{"formula": "WMoN2", "sg": "Pmm2", "xc": "DFT (PBEsol)", "electronic density of states near the Fermi level (within about 0.2 eV) [states/eV per atom]": 0.508, "mean carrier speed at the Fermi energy [10⁵ m/s]": 5.615, "G_Hill [GPa]": 166.7, "polycrystalline Young's modulus (Hill) [GPa]": 437.3, "isotropically averaged Drude plasma energy [eV]": 7.095, "orientation-averaged ρλ product [10⁻¹⁶ Ω m²]": 6.191}
{"formula": "LuNi2 Laves phase", "xc": "DFT (PBEsol)", "VRH Poisson's ratio": 0.318, "speed of sound (longitudinal, polycrystalline) [km s⁻¹]": 4.430, "polycrystalline transverse sound velocity [km s⁻¹]": 2.289, "elastic Debye temperature θ_D [K]": 315.7, "measured": "LuNi2 (F-43m): Debye temperature 278 K (polycrystal, calorimetric, Cp/T against T² below 4 K)"}
{"formula": "NbWC", "sg": "P4/nmm", "xc": "DFT (PBEsol)", "basal-plane ρλ [10⁻¹⁶ Ω m²]": 8.714, "ρλ figure of merit for c-axis transport [10⁻¹⁶ Ω m²]": 7.665, "VRH Poisson's ratio": 0.273, "speed of sound (longitudinal, polycrystalline) [km s⁻¹]": 6.384, "polycrystalline transverse sound velocity [km s⁻¹]": 3.567, "elastic Debye temperature θ_D [K]": 504.4}
{"formula": "AlB2N2P", "sg": "I-4m2", "case": "-3.6% [100] uniaxial strain", "xc": "PET-MAD-S 1.6 (machine-learned potential)", "energy difference ΔE with respect to the unstrained lattice [meV atom⁻¹]": 14.94, "uniaxial stress (tension positive) [GPa]": -14.11}